Simulation summary

According to PBE, Ni2AlSb in P4mm (remark: without LO-TO splitting) has a highest zone-center phonon frequency of 311 cm⁻¹.

According to AM05, tetragonal WSi2 in I4/mmm (remark: without LO-TO splitting) has a highest zone-center phonon frequency of 457 cm⁻¹. As measured, WSi2 (I4/mmm) has a highest zone-centre phonon of 450 cm⁻¹ (film, Raman scattering).

According to EAM (force field), Ni2Pt2Pd in Imm2, No. 44 (remark: without LO-TO splitting) has a highest zone-center phonon frequency of 240 cm⁻¹.

At the SevenNet-0 (machine-learned potential) level, Tl3PBr6 in Fm-3m, No. 225 (remark: without LO-TO splitting) shows a highest zone-center phonon frequency of 218 cm⁻¹.

According to LDA, Ga2InAs3 in P3m1, No. 156 (remark: without LO-TO splitting) has a highest zone-center phonon frequency of 263 cm⁻¹.

According to PET-OMat-S (machine-learned potential), PtNiCu6 in P4/mmm (remark: without LO-TO splitting) has a highest zone-center phonon frequency of 248 cm⁻¹.

At the RPBE level, RbBr in Fm-3m, No. 225 (in the RbI lattice) (remark: without LO-TO splitting) shows a highest zone-center phonon frequency of 27 cm⁻¹. In the lab, unstrained RbBr (NaCl type, Fm-3m) shows a zone-centre TO phonon of 2.64 THz (infrared absorption).

According to PET-OMat-S (machine-learned potential), Nb3Zr3C4 in P3m1, No. 156 (remark: without LO-TO splitting) has a highest zone-center phonon frequency of 601 cm⁻¹.

According to LDA, carobbiite (KF) (remark: without LO-TO splitting) has a highest zone-center phonon frequency of 214 cm⁻¹. In experiments on it, the highest zone-centre phonon is 185.8 cm⁻¹.

According to PBEsol, rock salt NbC in Fm-3m, No. 225 (remark: without LO-TO splitting) has a highest zone-center phonon frequency of 545 cm⁻¹. In the lab, it shows a zone-centre TO phonon of 17 THz, or 567 cm⁻¹ (zone-centre optical mode, TO and LO not distinguished).

At the PBEsol level, a 2D sheet of GeSnS4 (in the GeSnSe4 lattice) (remark: without LO-TO splitting) shows a highest zone-center phonon frequency of 351 cm⁻¹.

At the LDA level, GaScN2 in P-4m2, No. 115 (remark: without LO-TO splitting) shows a highest zone-center phonon frequency of 656 cm⁻¹.

According to PBEsol, Mg2Pb in Fm-3m (+1.5% biaxial strain in the (001) plane) (remark: without LO-TO splitting) has a highest zone-center phonon frequency of 225 cm⁻¹.

According to PBEsol, SnSiC2 in P63mc (remark: without LO-TO splitting) has a highest zone-center phonon frequency of 885 cm⁻¹.

According to MACE-MPA-0+D3(BJ) (machine-learned potential), HfSn3S5Se3 in Pm (remark: without LO-TO splitting) has a highest zone-center phonon frequency of 319 cm⁻¹.

According to PET-MAD-S 1.6 (machine-learned potential), Hf3Si3N8 in R3, No. 146 (remark: without LO-TO splitting) has a highest zone-center phonon frequency of 913 cm⁻¹.

According to PBEsol, TiSi2O6 in C222, No. 21 (under 4 GPa) (remark: without LO-TO splitting) has a highest zone-center phonon frequency of 1192 cm⁻¹.

At the rigid-ion Morse (force field) level, ZrGeSiO6 in P2, No. 3 (remark: without LO-TO splitting) shows a highest zone-center phonon frequency of 1073 cm⁻¹.

At the GFN1-xTB (tight binding) level, Al4SbAs2P in P-42m, No. 111 (remark: without LO-TO splitting) shows a highest zone-center phonon frequency of 392 cm⁻¹.

According to PET-OMAD-S (machine-learned potential), VNbC2 in R3m, No. 160 (remark: without LO-TO splitting) has a highest zone-center phonon frequency of 645 cm⁻¹.

According to PET-OMAD-S (machine-learned potential), GeSi3 in P2/m, No. 10 (uniaxial strain ∥ [100]: -0.5%) (remark: without LO-TO splitting) has a highest zone-center phonon frequency of 489 cm⁻¹. In the lab, Si0.75Ge0.25 (diamond-type random alloy, Fd-3m) shows a highest zone-centre phonon of 502 cm⁻¹ (film, 300 K, Raman scattering).

At the PBE level, half-Heusler SnPtHf (remark: without LO-TO splitting) shows a highest zone-center phonon frequency of 166 cm⁻¹.

According to vdW-DF-C09, AuSrAs in P6_3/mmc, No. 194 (+1.5% equibiaxial strain in (10-10)) (remark: without LO-TO splitting) has a highest zone-center phonon frequency of 171 cm⁻¹.

At the PBE level, Cu2O in Pn-3m (remark: without LO-TO splitting) shows a highest zone-center phonon frequency of 615 cm⁻¹. In the lab, it shows a highest zone-centre phonon of 605 cm⁻¹ (cuprite, single crystal, infrared reflectance with Kramers-Kronig transformation).

At the PET-OMat-S+D3(BJ) (machine-learned potential) level, Hf2ZrSSe5 in P3m1 (remark: without LO-TO splitting) shows a highest zone-center phonon frequency of 320 cm⁻¹.

At the PBEsol level, In2O in Pn-3m, No. 224 (remark: without LO-TO splitting) shows a highest zone-center phonon frequency of 314 cm⁻¹.

At the PBEsol level, CaSr2F6 in Immm, No. 71 (biaxially strained by +3.6% in the (001) plane, cell otherwise fixed) (remark: without LO-TO splitting) shows a highest zone-center phonon frequency of 314 cm⁻¹.

According to PBE, a sheet of SnO2 (remark: without LO-TO splitting) has a highest zone-center phonon frequency of 523 cm⁻¹.

According to PBEsol, SiTi in Fm-3m, No. 225 (remark: without LO-TO splitting) has a highest zone-center phonon frequency of 412 cm⁻¹.

At the PET-MAD-S 1.6+D3(BJ) (machine-learned potential) level, AgHF2 in R-3m, No. 166 (remark: without LO-TO splitting) shows a highest zone-center phonon frequency of 1480 cm⁻¹.

At the PBE level, In2SbP in P-4m2 (remark: without LO-TO splitting) shows a highest zone-center phonon frequency of 260 cm⁻¹.

At the rigid-ion Morse (force field) level, ZnO in F-43m, No. 216 (ε = +1.6% along [111], all other strain components zero) (remark: without LO-TO splitting) shows a highest zone-center phonon frequency of 453 cm⁻¹. In experiments on unstrained ZnO (P63mc), the highest zone-centre phonon is 551.7 cm⁻¹ (single crystal, 10 K, inelastic neutron scattering).